TiIrGe(001) (Pnma, #62) (11.0 Å thick film) was studied in DFT-r2SCAN, where its mean nearest-neighbor separation equals 2.520 Å, its distance between the top and bottom atomic planes of the slab equals 9.861 Å and its shortest interatomic contact equals 2.405 Å.
A neutral Pt vacancy in Pt4Pd5Ge4 (P-1) (26-atom cell) was studied in DFT (LDA), where its DOS within ~0.4 eV of EF equals 0.358 states/eV per atom.
Within DFT-HSE06, a (101)-oriented film of Lu₂BiO₂ (~7 Å thick, indexed on the ordered crystal's axes, outermost Lu replaced by Y) is found to have a theoretical band gap of 0.00 eV.
A neutral Nb-on-Ru antisite defect (Nb_Ru) in Nb₂MoRu (P4/mmm, #123) (32-atom host supercell) was studied in DFT (LDA), where its DOS within ~0.4 eV of EF equals 0.575 states/eV per atom.
La₆GeAs₃S₂ (P-1, #2) was studied in BEEF-vdW, where its DOS within ~0.4 eV of EF equals 0.324 states/eV per atom.
BaNiPtP₃ (P2₁/c, #14) was studied in DFT-PBEsol, where its mean atomic volume equals 20.9 Å^3/atom.
NbW₃ (Fm-3m, #225) was studied in optB86b-vdW (remark: doubtful: it includes the strain energy of another functional's geometry), where its E_f equals -0.06 eV/atom.
Within DFT-HSE06, a Lu-on-U substitution (Lu_U) in UAl₂ (Fd-3m, #227) (1 out of 8) (remark: doubtful: the cells may be in different spin or electronic states, so their differences needn't come from the stated change) is found to have a DOS within ~0.4 eV of EF of 0.472 states/eV per atom, a DOS spin polarization near EF of 19.16 %, a total spin moment ms of the cell of 23.46 μ_B and a largest local magnetic moment (spin contribution) of 2.667 μ_B.
A (111)-oriented film of Cr₂Pt₆B (~14 Å thick, indexed on the ordered crystal's axes, outermost Cr replaced by W) was studied in DFT-HSE06, where its vacuum work function equals 5.48 eV.
The (100) surface of Pb2OF2 (P42/nmc) (8.2 Å film) was studied in SevenNet-0 (machine-learned potential), where its γ_surf equals 0.23 J/m^2.
Within DFT-r2SCAN, a N-on-S substitution (N_S) (next to 3 Cu and 1 Ge) in Cu₂GeS₃ (Imm2, #44) (1 out of 15) is found to have a DOS within ~0.4 eV of EF of 0.194 states/eV per atom.
Within MACE-MPA-0 (machine-learned potential), Rb2InBiI6 (R3) is found to have a ΘD (elastic) of 87.24 K.
Within HSE03, a nanosheet of Hf₅SSe₈Te (Cm, #8) (layer count 1) is found to have a theoretical direct band gap of 1.739 eV.
A neutral Ga vacancy defect (Vac_Ga) (site 3 of 3) in HfFe₆Ga₆ (Immm, #71) (26-atom host supercell) was studied in PBEsol+DMFT, where its largest lasting magnetic moment of any d shell in the paramagnetic regime equals 1.756 μ_B and its max. d-shell μ_inst equals 2.314 μ_B.
Within DFT-PBEsol, RhPtGe₂(010) (Pmn2₁, #31) (16.6 Å thick film) is found to have a theoretical band gap of 0.00 eV.
A Pt-on-Pd substitution (Pt_Pd) in PdAu₄Al (Amm2, #38) (1 out of 6) was studied in DFT-HSE06, where its DOS within ~0.4 eV of EF equals 0.278 states/eV per atom.
Within DFT-r2SCAN, the (001) surface of Ag2ZnF5 (Cmcm) (10.6 Å film) is found to have a γ_surf of 0.21 J/m^2.
Zn₃PbSe₄ (Pm-3m, #221) was studied in MACE-MPA-0 (machine-learned potential), where its mean atomic volume equals 22.2 Å^3/atom.
HfSeTe(001) (F-43m, #216) (10.9 Å thick film) was studied in DFT-PBEsol, where its γ_surf equals 0.44 J/m^2.
Within DFT-HSE06, ScHfCoZn (P4mm) is found to have a magnetization M of 0.19 Bohr magnetons per atom.
A neutral La-on-Sr antisite in Sr2LaCu9 (C2/m) (36-atom cell) was studied in DFT-r2SCAN, where its DOS within ~0.4 eV of EF equals 0.518 states/eV per atom.
Within BEEF-vdW, SrCuZn (P-62m, #189) is found to have a DOS within ~0.4 eV of EF of 0.591 states/eV per atom.
Within DFT-PBEsol, a neutral La-on-Mg antisite defect (La_Mg) (next to 4 La, 4 Mg and 6 Zn) in Mg₃La₂Zn₃ (R3m, #160) (32-atom cell, chemical potentials of the pure elements) is found to have an E_f of 0.99 eV.
A neutral S vacancy defect (Vac_S) (site 4 of 7) in Ti₂Mo₂S₇Te (P3m1, #156) (36-atom cell, chemical potentials of the pure elements) was studied in r2SCAN+D3(BJ), where its E_f equals 3.58 eV.
An As-on-Se substitution (As_Se) (next to 3 Cu and 1 Mn) in Cu₆MnWSe₈ (P-4m2, #115) (1 out of 16) was studied in BEEF-vdW, where its total spin moment ms of the cell equals 5.001 μ_B and its largest local magnetic moment (spin contribution) equals 3.122 μ_B.
FeRh₂Co(100) (I-4m2, #119) (7.3 Å thick film) was studied in DFT-r2SCAN, where its DOS within ~0.2 eV of EF equals 0.985 states/eV per atom, its DOS spin polarization near EF equals -31.68 % and its largest local magnetic moment (spin contribution) equals 3.282 μ_B.
The (010) surface of Mg2FeGa3 (Cmcm) (8.5 Å film) was studied in DFT-HSE06, where its theoretical band gap equals 0.00 eV.
SnSe(110) (I4/mmm, #139) (12.1 Å thick film) was studied in DFT-r2SCAN, where its IP equals 4.25 eV. Measurements on SnSe (orthorhombic (GeS-type, Pnma)) find an ionisation energy of 4.92 eV ((100) face, XPS secondary cut-off).
A neutral N vacancy defect (Va_N) (site 4 of 6) in Hf₃Ti₂VN₆ (P3m1, #156) (48-atom cell, chemical potentials of the pure elements) was studied in DFT-PBEsol (remark: doubtful: the cells may differ in a second way, such as a distortion that only some of them made, so their differences needn't come from the stated change), where its E_f equals 2.96 eV.
Within DFT-PBEsol, a Cd-on-Ga substitution (Cd_Ga) (4-fold site) in MgZnGa₄O₈ (C2/m, #12) (1 out of 8) is found to have an energy of substitution of 3.71 eV.
A nanosheet of CdCl2-type CoCl₂ (R-3m, #166) (N = 3 layers) was studied in r2SCAN+rVV10, where its mean nearest-neighbor separation equals 2.426 Å, its thickness between the outermost atoms equals 14.14 Å and its average layer spacing d_avg equals 5.742 Å.
BaZnOS(11-20) (P3m1, #156) (8.0 Å thick film) was studied in DFT-HSE06, where its conduction band minimum below the vacuum level equals 1.51 eV.